Computed values

| formula | symmetry | system | experiment | method | remark | result |
|---|---|---|---|---|---|---|
| As2 Ga1 In2 P1 | I$\bar{4}$m2, No. 119 | - | - | DFT-PBEsol | - | lowest ω$_{opt}$(Γ) (< 0 if imaginary) 55.71 cm-1 |
| Mo1 Pt1 | Pmma, No. 51 | - | - | DFT-PBEsol | - | mean atomic volume 15 Å³/atom |
| H6 Rb3 Re1 | Fm$\bar{3}$m, No. 225 | - | - | AM05 | - | DOS near E$_F$ (about ±0.2 eV) 0.650 states/eV per atom; degree of spin polarisation around E$_F$ -100 %; maximum site-projected spin moment 1.278 μB |
| NbMoTe4 | Amm2 | +1.6% uniaxial strain along [100] | - | OFR2 | - | DOS near E$_F$ (about ±0.2 eV) 0.568 states/eV per atom |
| YPd2Pb2 | I4/mmm | - | - | DFT (LDA) | - | formation energy per atom -0.4 eV atom⁻¹ |
| Co2 Ni1 Si5 Ti1 | P3m1, No. 156 | - | - | OFR2 | - | calculated band-gap energy 0.0 eV |
| B1 Cu1 Hg1 Se4 Zn1 | I$\bar{4}$, No. 82 | +1% uniaxial strain along [100] | - | hybrid DFT (HSE06) | - | calculated E$_g$^dir 1.271 eV; hole conductivity effective mass (directional harmonic mean) 0.299 m_e |
| Be4 Se5 Zn1 | I$\bar{4}$m2, No. 119 | - | - | mBJ | - | hole conductivity effective mass (directional harmonic mean) 0.516 m_e |
| BaPd2In5 | Immm | - | - | WC | - | DOS near E$_F$ (about ±0.2 eV) 0.351 states/eV per atom |
| Al10 Ti1 W1 | P312, No. 149 | +1.5% biaxial strain in the (0001) plane, other dimensions held | - | hybrid DFT (HSE06) | doubtful | net magnetization 0.1 μB per atom |
| As1 Cu1 Se4 | I4$_1$md, No. 109 | - | - | hybrid DFT (HSE06) | doubtful: it includes the strain energy of another functional's geometry | formation energy per atom 0.3 eV atom⁻¹ |
| rhombohedral Se | R-3 | at 3 GPa | Se (P3221) at ambient pressure: smallest direct gap = 1.95 eV (at an unstated temperature) | PBEsol+D3+SOC | - | calculated E$_g$^dir 1.127 eV |
| Cl6 In1 Mg1 Ti1 | P312, No. 149 | on the lattice of InCdTiCl6 | - | optB86b-vdW | - | maximum site-projected spin moment 0.870 μB |
| C4 O2 Se4 | P2$_1$/c, No. 14 | - | - | r2SCAN+D3(BJ) | - | mean atomic volume 19 Å³/atom |
| Ag1 Cu21 Ir2 | P2/m, No. 10 | - | - | DFT (LDA) | - | DOS near E$_F$ (about ±0.4 eV) 0.445 states/eV per atom |
| ScInS3 | P2/m | - | - | DFT-PBEsol | - | calculated band-gap energy 0.6 eV |
| C6H11NO2 | P-1 | +0.5% uniaxial strain along [010] | unstrained C6H11NO2 (P-1): volume = 8.07 Å³/atom (293 K, diffraction) | r2SCAN+D3(BJ) | - | mean atomic volume 8 Å³/atom |
| Ag2 Co1 O2 Se2 Sr2 | I4/mmm, No. 139 | - | - | MACE-MPA-0 (machine-learned potential) | - | mean atomic volume 19 Å³/atom |
| As3 Ga4 Sb1 | R3m, No. 160 | on the lattice of In4As3Sb | GaAs0.75Sb0.25 (alloy, F-43m): band gap = 1.08 eV (film, 300 K, photoemission) | hybrid DFT (HSE06) | - | calculated band-gap energy 0.0 eV |
| S4 Se4 Sn1 Zr3 | P3m1, No. 156 | - | - | DFT (LDA) | - | calculated band-gap energy 0.0 eV |
| Hf3 Nb3 Pt2 | Pmm2, No. 25 | -1.5% uniaxial strain along [010] | - | DFT (r2SCAN) | - | lattice constant a 5.232 Å; b lattice parameter 5.251 Å; length of lattice vector c 5.278 Å; D$_{calc}$ 13.79 g/cm³; nearest-neighbor distance averaged over all atoms 2.690 Å; shortest Nb–neighbor distance in the first coordination shell 2.610 Å |
| RuCoPt2Al6 | P3m1 | - | - | DFT-PBEsol | without LO-TO splitting | top zone-centre optical mode 396 cm-1 |
| C$_5$H$_4$N$_2$O$_3$Se$_2$ | P$\bar{1}$, No. 2 | at 1.5 GPa | - | rVV10 | - | mean atomic volume 11 Å³/atom |
| Cu1 Mn4 Nb5 | P4/mmm, No. 123 | - | - | SOGGA | - | DOS near E$_F$ (about ±0.2 eV) 0.478 states/eV per atom |
| Cl8 Hg2 Pd1 Rb2 | C2/m, No. 12 | - | - | DFT (r2SCAN) | - | calculated band-gap energy 2.0 eV |
| Ge3 In4 Sr1 | P4/mmm, No. 123 | - | - | MS-PBEl | - | formation energy per atom -0.1 eV atom⁻¹ |
| N5 Ti4 Zr1 | I4/mmm, No. 139 | - | - | rev-vdW-DF2 | - | DOS near E$_F$ (about ±0.2 eV) 0.424 states/eV per atom |
| Be2 Si1 | Fm$\bar{3}$m, No. 225 | - | - | AM05 | - | calculated band-gap energy 0.0 eV |
| B2 Mo1 O6 Sn1 | R$\bar{3}$, No. 148 | - | - | OFR2 | - | net magnetization 0.2 μB per atom |
| Cd1 Mg1 O7 Zn5 | R3m, No. 160 | at 10 GPa | - | hybrid DFT (HSE06) | - | calculated band-gap energy 2.0 eV |
| BaPbZr2O6 | Amm2 | - | - | MACE-MPA-0 (machine-learned potential) | - | mean atomic volume 15 Å³/atom |
| Ag6 Au2 Mn1 | P$\bar{1}$, No. 2 | +1% uniaxial strain along [100] | - | HISS | - | calculated band-gap energy 0.0 eV |